First-principles data

GGA-PBEsol run on cubic In1 O6 Sr2 Ta1 (Fm-3m) finished: theoretical density = 6.926 g/cm^3, average distance from each atom to its closest neighbor = 2.168 Å, cell length a = 8.162 Å, mean Ta-site bond distance (CN = 6) = 1.971 Å; vs expt.: a = 8.212 Å (diffraction)
GGA-PBE run on In2GaSb3 (Cc) finished: theoretical density = 5.379 g/cm^3, average distance from each atom to its closest neighbor = 2.750 Å, cell length a = 13.73 Å, cell parameter along the b axis = 7.930 Å, c-axis lattice parameter = 8.806 Å, cell angle beta (conventional cell) = 121.2 degrees